1. orthorhombic Ba2BiTaO6 (Pmm2): HSE theoretical electronic band gap 2.8 eV; vs expt.: Ba2BiTaO6 (R-3): band gap 3.2 eV (film, 40 nm, optical absorption)
2. tetragonal TaNbS2F4 (P4/mmm): GGA-PBE theoretical electronic band gap 0.0 eV
3. trigonal SiO2 (P3_121), P = 5 GPa: PW91 theoretical electronic band gap 6.0 eV; vs expt.: SiO2 (quartz, P3121) at ambient pressure: band gap 9.0 eV (approximate)
4. monoclinic TaNb3C2N2 (Pm): GGA-PBEsol theoretical electronic band gap 0.0 eV
5. orthorhombic In3GaPSb2As (Pmm2): PBE+D3 theoretical electronic band gap 0.0 eV
6. monoclinic Ga3AlO6 (Cm), P = 6 GPa: rVV10 theoretical electronic band gap 2.9 eV; vs expt.: Al0.5Ga1.5O3 (alloy, monoclinic beta, C2/m): band gap 5.15 eV (film, XPS energy loss onset)
7. tetragonal HfSnSi2O8 (I-4m2): PBE0@PBE theoretical electronic band gap 5.2 eV
8. cubic Ba2ZrTiO6 (Fm-3m): HSE theoretical electronic band gap 3.8 eV; vs expt.: Ba2ZrTiO6 (alloy, Pm-3m): band gap 3.3 eV (diffuse reflectance)